- Ba₂TbSbO₆(110) surface (Fm3̄m), 8.9-Å-thick slab: DFT-HSE06 electron affinity 2.9 eV
- Tl₂PtCl₅Br (I4mm), neutral Br vacancy, 36-atom simulation cell: DFT-PBEsol net spin moment of the cell 1 μB, largest spin moment on one atom 0.423 μB
- Ta₄MoSSe₉ (Cm), Bi atom occupying a Se lattice site (site 9 of 9), sublattice concentration 1/27: PET-OMat-S (machine-learned potential) (remark: doubtful: it includes the strain energy of another functional's geometry) substitution energy 1.5 eV
- Sr₂Zn₂Sb₂O (P6₃/mmc), Al atom occupying a Zn lattice site, sublattice concentration 1/12: DFT-r2SCAN substitution energy 0.2 eV
- W5MoIr5Cu (Pm), Ta substituting for W (site 5 of 5), 1 in 10: r2SCAN+SOC density of states within about 0.4 eV of the Fermi level 0.583 states/eV per atom
- Cr₂FeAl(110) surface (F4̄3m), 4.0-Å-thick slab: PBEsol+SOC (remark: doubtful) theoretical band gap 0.0 eV
- Zr₂Mo₃Si₄(010) surface (P2₁/c), 6.7-Å-thick slab: DFT-PBEsol surface energy 2.5 J/m2
- La₃IrIn₃Sn₂ (P31m): r2SCAN+SOC density of states within about 0.4 eV of the Fermi level 0.364 states/eV per atom
- Rb₂Cu₂ZrS₄ (C2/m): r2SCAN+rVV10 volume 22 Å³/atom
- MoIr₅RhGa (Pmmm): DFT-r2SCAN mean distance from Ir to its 12 nearest neighbours 2.720 Å
- Zr₂Ti₃NbN₆ (P3m1): r2SCAN+D3(BJ)-ATM density of states within about 0.4 eV of the Fermi level 0.389 states/eV per atom
- SrFeGa₄ (Pmma), Al atom occupying a Ga lattice site (4-fold site), sublattice concentration 1/16: DFT-HSE06 (remark: doubtful: it includes the strain energy of another functional's geometry) substitution energy -0.1 eV
- Fe₅CoPd₃Pt (Pmm2): r2SCAN+rVV10 (remark: doubtful: it includes the strain energy of another functional's geometry) formation energy -0.1 eV/atom
- YGaGe (P3m1), neutral Ga-on-Ge antisite, 24-atom cell, from the pure elements: LAK (remark: doubtful: it includes the strain energy of another functional's geometry) formation energy -0.4 eV
- ordered In₀.₂₅Ga₀.₂₅Al₀.₅P₀.₅As₀.₅ (Cm): DFT-PBEsol theoretical band gap 0.8 eV
- V₆Fe₇(101̄1) surface (R3̄m), 3.9-Å-thick slab: DFT-r2SCAN (remark: doubtful) work function 4.1 eV
- Ta₅Ru₆Ni (Immm), neutral Ru vacancy (next to 1 Ni, 5 Ru and 7 Ta), 24-atom cell, μ_i = μ_i(pure element): r2SCAN+rVV10 formation energy 2.0 eV
- CdHg₅Te₆ (P31m): CAM-B3LYP (remark: doubtful: it includes the strain energy of another functional's geometry) energy of mixing from HgTe and CdTe in the P63mc structure 0.843 meV/atom
- L12 Pt₃In (Pm3̄m), Cd atom occupying a Pt lattice site, sublattice concentration 1/24: DFT-HSE06 density of states within about 0.4 eV of the Fermi level 0.484 states/eV per atom
- LaCoIn₅ (P4/mmm): DFT-r2SCAN density of states within about 0.4 eV of the Fermi level 0.442 states/eV per atom
- LiCrGe₂O₆ (C2/c): DFT-HSE06 volume 11 Å³/atom [observed: LiCrGe2O6 (P21/c): volume 10.79 Å³/atom (295 K, diffraction)]
- ordered SnS₁.₂Se₀.₈, N atom occupying a S lattice site (site 2 of 3) in a sheet, sublattice concentration 1/12: DFT-r2SCAN lattice constant a 3.730 Å, lattice constant b 32.13 Å, height between the outermost atoms 3.376 Å, mean distance from the doped site to its 3 nearest neighbours 2.205 Å, change in area per atom -0.910 %
- MgCdZn₄S₂Se₄ (P1): DD-r2SCANH theoretical band gap 3.0 eV
- BaPtBi₃ (Pmn2₁): SevenNet-l3i5 (machine-learned potential) (remark: without LO-TO splitting) highest zone-center phonon 121 cm-1
- BN (F-43m), Pb substituting for B, 1 in 27: MACE-MPA-0 (machine-learned potential) substitution energy 13.2 eV
- orthorhombic-I hafnium oxide: DFT-HSE06 theoretical band gap 6.0 eV [observed: HfO2 (phase not stated): band gap 5.8 eV (approximate value)]
- Ti₈CN₄ (R3̄m), neutral N vacancy (site 1 of 2), 26-atom cell, μ_i = μ_i(pure element): r2SCAN-L (remark: doubtful: it includes the strain energy of another functional's geometry) formation energy 4.1 eV
- rock salt zirconium nitride: DFT (LDA) density of states within about 0.4 eV of the Fermi level 0.315 states/eV per atom
- Pb8S3SeTe4 (R-3m), neutral Te vacancy (site 2 of 2), 32-atom cell, from the pure elements: AM05 (remark: doubtful: it includes the strain energy of another functional's geometry) formation energy 2.3 eV
- MnFe₈Pt₂Pd (Pm), neutral antisite Mn on the Fe sublattice (site 2 of 5), 24-atom cell, μ_i = μ_i(pure element): MACE-MPA-0 (machine-learned potential) (remark: not the ground state) formation energy 0.0 eV
- TiBi₄(001) surface (C2/c), 9.0-Å-thick slab: HISS work function 4.3 eV
- RuCo₂CuAl₄(100) surface (I4/mmm), 3.9-Å-thick slab: DFT-PBEsol surface energy 2.3 J/m2